When Ti2Ta2CN (space group P3m1) is calculated with r²SCAN, the atomic volume is 13.2 Å3/atom.
We ran DFT-LDA on lanthanum diselenide (LaSe2) (space group C2/m) and found that its atomic volume is 27.8 Å3/atom.
When monoclinic HfO2 (space group P21/c) is calculated with vdW-DF3-opt2, the atomic volume is 11.5 Å3/atom. Experimentally, it has a volume of 11.53 Å³/atom (diffraction).
When the Sc-Ti-Mn compound ScTiMn4 (space group F-43m) is calculated with r²SCAN (remark: doubtful), the atomic volume is 13.5 Å3/atom.
When Zn2ScSbSO5 (space group P1) is calculated with r²SCAN, the atomic volume is 12.5 Å3/atom.
We ran HISS on Mn2VO4 (manganese vanadium oxide) (space group C2/m) (remark: not the ground state) and found that its atomic volume is 12.0 Å3/atom.
When PbCs2Cl2At2 (space group I4/mmm) (ε_[110] = -1%, uniaxial) is calculated with BEEF-vdW, the atomic volume is 48.9 Å3/atom.
When In3Al3P5Bi (space group Cm) is calculated with HSEsol, the atomic volume is 24.1 Å3/atom.
When LaNiGe2 (space group R-3m) is calculated with GGA-PBEsol, the atomic volume is 19.0 Å3/atom.
We ran SevenNet-0+D3(BJ) (machine-learned potential) on Li2SnBr6 (lithium tin bromide) (space group R-3) (under 4 GPa) and found that its atomic volume is 22.4 Å3/atom.
When Mo4S3SeTe4 (space group P3m1) is calculated with rVV10, the atomic volume is 22.6 Å3/atom.
We ran r2SCAN+D3(BJ)-ATM on zircon-type yttrium orthovanadate and found that its atomic volume is 13.2 Å3/atom. When it is measured, the volume is 13.28 Å³/atom (diffraction).
We ran AM05 on B4P2AsSb (space group Amm2) and found that its atomic volume is 13.5 Å3/atom.
When PbMg5Se6 (lead magnesium selenide) (space group C2/m) is calculated with r2SCAN+rVV10, the atomic volume is 21.9 Å3/atom.
We ran GGA-PBEsol on A15 Cr3Ge (ε_biax = -2% in the (001) plane) and found that its atomic volume is 11.3 Å3/atom.
We ran r²SCAN on ordered Sr0.5Ca0.5N6 (space group F222) and found that its atomic volume is 14.0 Å3/atom.
When Mg2Cd2Zn2SO5 (space group C2) is calculated with r²SCAN, the atomic volume is 14.5 Å3/atom.
We ran r²SCAN on GaAl2P2As (space group I-4m2) and found that its atomic volume is 21.2 Å3/atom.
When aluminum chloride (AlCl3) (space group R-3) (under 1.5 GPa) is calculated with r2SCAN+D3(BJ), the atomic volume is 20.8 Å3/atom. In the lab, AlCl3 (C2/m) at ambient pressure shows a volume of 22.09 Å³/atom (diffraction).
When Ba3OSe2 (space group P-3m1) is calculated with GGA-PBEsol, the atomic volume is 29.5 Å3/atom.
We ran r²SCAN on Al2In2P3As (space group R3m) (ε_biax = +3% in the (0001) plane) and found that its atomic volume is 24.7 Å3/atom.
When ordered PbSi0.5Ge1.5 (space group Cm) is calculated with r²SCAN, the atomic volume is 27.8 Å3/atom.
When HfTi2C2 (hafnium titanium carbide) (space group Immm) is calculated with HSE, the atomic volume is 13.0 Å3/atom.
We ran HSE06+D3(BJ) on PtTaS3Se (space group P3m1) and found that its atomic volume is 18.5 Å3/atom.
We ran GFN1-xTB (tight binding) on Al4NP3 (space group Amm2) and found that its atomic volume is 19.4 Å3/atom.
When HgCd5Se2Te4 (space group C2) is calculated with GGA-PBEsol, the atomic volume is 32.1 Å3/atom.
We ran MS0 on ordered Mg0.5Hg0.5O (space group R-3m) (under 16 GPa) and found that its atomic volume is 11.8 Å3/atom.
When 2H-WS2 (space group P63/mmc) (-2% biaxial strain in the (0001) plane) is calculated with PET-OMAD-S+D3(BJ) (machine-learned potential), the atomic volume is 16.0 Å3/atom. Measurements on unstrained WS2 (P63/mmc) find a volume of 17.68 Å³/atom (diffraction).
We ran GGA-PBEsol on Cd3Zn4O7 (cadmium zinc oxide) (space group R3m) and found that its atomic volume is 13.5 Å3/atom.
When the Ca-La-Cu compound CaLaCu (space group Cmcm) is calculated with HSE12, the atomic volume is 31.7 Å3/atom.
We ran DFT-LDA on ordered ZnTe0.5S0.5 (space group Pmc2_1) and found that its atomic volume is 22.5 Å3/atom.
We ran MACE-MPA-0 (machine-learned potential) on the Ir-Ni-Cu-Al compound IrNiCuAl (space group F-43m) and found that its atomic volume is 12.7 Å3/atom.